Calculated properties

According to r²SCAN, potassium gold iodide (K3AuI2) (No. 139) has a formation energy of -1.3 eV per atom.
At the r2SCAN+rVV10 level, Hg6SeSTe4 (No. 5) shows a formation energy of -0.2 eV per atom.
At the MACE-MPA-0 (machine-learned potential) level, Na2PdPtP2S8 (No. 69) shows a formation energy of -0.6 eV per atom.
At the HSE level, the Sr-Pd compound SrPd7 (No. 225) shows a formation energy of -0.2 eV per atom.
According to optB88-vdW, scandium gold oxide (ScAuO2) (No. 194) has a formation energy of -2.5 eV per atom.
At the LDA level, the Sr-Hf-Au compound SrHfAu2 (No. 123) shows a formation energy of -0.5 eV per atom.
According to r2SCAN+D3(BJ), In2Al4N3As3 (No. 156) has a formation energy of -0.5 eV per atom.
According to HSE, Pt2InGa (P4/mmm) has a formation energy of -0.6 eV per atom.
At the LDA level, KN3 (R-3m) shows a formation energy of -0.4 eV per atom. Experiment gives KN3 (I4/mcm) a formation enthalpy of 1.381 kJ/mol (thermochemical measurement).
According to r²SCAN, NaSc2BiO6 (R3) has a formation energy of -2.5 eV per atom.
According to GGA-PBEsol, ordered Cd0.6Mg0.4S0.2Se0.8 (No. 160) has a formation energy of -0.8 eV per atom.
According to r²SCAN, ZnTe (I4/m) has a formation energy of -0.4 eV per atom. As measured, ZnTe (cubic, F-43m) has a formation enthalpy of -120 kJ/mol.
According to HSE, the Ru-Ir-Ag compound Ru2IrAg (No. 47) (remark: doubtful: it includes the strain energy of another functional's geometry) has a formation energy of 0.5 eV per atom.
At the SCAN level, Ta4AuC2As (No. 187) shows a formation energy of -0.6 eV per atom.
At the SCAN+rVV10 level, Al3NP2 (No. 156) shows a formation energy of -0.7 eV per atom.
According to GGA-PBEsol, Cs3OI (No. 221) has a formation energy of -1.3 eV per atom.
At the mBEEF level, double perovskite Ba2ScTaO6 shows a formation energy of -3.5 eV per atom.
At the HSE level, Cd2Sn2SSe3 (P3m1) shows a formation energy of -0.5 eV per atom.
At the HSE06+D3(BJ) level, ordered Hf0.5Zr0.5SeTe (No. 164) shows a formation energy of -1.3 eV per atom.
At the r²SCAN level, TaNb2W3C3 (P3m1) shows a formation energy of -0.4 eV per atom.
According to HSE, TaGa2Al (I-4m2) has a formation energy of -0.3 eV per atom.
According to GGA-PBEsol, cadmium mercury beryllium sulfide (CdHg2BeS4) (No. 8) has a formation energy of -0.5 eV per atom.
At the SevenNet-l3i5 (machine-learned potential) level, AlGaSb2O8 (P2) shows a formation energy of -1.8 eV per atom.
At the SevenNet-l3i5+D3(BJ) (machine-learned potential) level, Ba2ZnO2ClBr (No. 107) shows a formation energy of -2.3 eV per atom.
At the GGA-PBEsol level, the Au-Pd-In compound Au3Pd2In (No. 187) shows a formation energy of -0.1 eV per atom.
According to PET-OMat-S+D3(BJ) (machine-learned potential), cesium barium chloride (CsBaCl3) (No. 127) has a formation energy of -2.6 eV per atom.
According to MACE-MPA-0 (machine-learned potential), scandium indium zinc selenide (ScInZnSe3) (No. 63) has a formation energy of -1.0 eV per atom.
According to MACE-MPA-0 (machine-learned potential), titanium hafnium antimonide (Ti2HfSb) (No. 123) has a formation energy of -0.3 eV per atom.
At the r²SCAN level, zirconium molybdenum nitride (ZrMoN2) (No. 174) shows a formation energy of -1.2 eV per atom.
At the HSE level, Cu2ZnHfS4 (I-42m) shows a formation energy of -1.0 eV per atom.
According to GGA-PBEsol, Mg2Au4SeS7 (P1) has a formation energy of -0.4 eV per atom.
According to LDA, Na4Ag2PSb (Amm2) (remark: doubtful: it includes the strain energy of another functional's geometry) has a formation energy of -0.3 eV per atom.